Computed values

Al2NP in #160; rVV10 (remark: without LO-TO splitting); ω_max(Γ) 623 cm^-1
strontium magnesium fluoride (SrMgF4) in #31; PET-MAD-S 1.6 (machine-learned potential) (remark: without LO-TO splitting); ω_max(Γ) 533 cm^-1
GeSi in #164, (0001) biaxial strain, ε∥ = +4.5%, ε⊥ = 0; Tersoff (force field) (remark: without LO-TO splitting); ω_max(Γ) 434 cm^-1; vs experimental value: Si0.5Ge0.5 (diamond-type random alloy, Fd-3m): highest zone-centre phonon 490 cm⁻¹ (film, 300 K, Raman scattering)
MnVC2 in Amm2; PET-OMat-S (machine-learned potential) (remark: without LO-TO splitting); ω_max(Γ) 794 cm^-1
Al3AsSb2 in #156, -1.5% (11-20) biaxial strain; PET-MAD-S 1.6+D3(BJ) (machine-learned potential) (remark: without LO-TO splitting); ω_max(Γ) 372 cm^-1
hafnium zirconium oxide (Hf4ZrO10) in #12; SevenNet-l3i5 (machine-learned potential) (remark: without LO-TO splitting); ω_max(Γ) 637 cm^-1
wurtzite MgS in #186, (0001) biaxial strain, ε∥ = +1.6%, ε⊥ = 0; PBEsol (remark: without LO-TO splitting); ω_max(Γ) 321 cm^-1; vs experimental value: unstrained MgS (Fm-3m): highest zone-centre phonon 240 cm⁻¹ (infrared spectroscopy)
SnGeO4 in Cmmm, +3.6% shear strain between [001] and [010]; MACE-MPA-0 (machine-learned potential) (remark: without LO-TO splitting); ω_max(Γ) 734 cm^-1
La-Hg compound LaHg2 in #191, -3% (0001) biaxial strain; PBE (remark: without LO-TO splitting); ω_max(Γ) 127 cm^-1
cubic CsPbBr3 in Pm-3m; PBEsol (remark: without LO-TO splitting); ω_max(Γ) 103 cm^-1
L10 InMg, +1% (110) biaxial strain; AM05 (remark: without LO-TO splitting); ω_max(Γ) 208 cm^-1
sphalerite (SZn); PBEsol (remark: without LO-TO splitting); ω_max(Γ) 281 cm^-1; vs experimental value: highest zone-centre phonon 276.9 cm⁻¹ (inelastic neutron scattering at room temperature)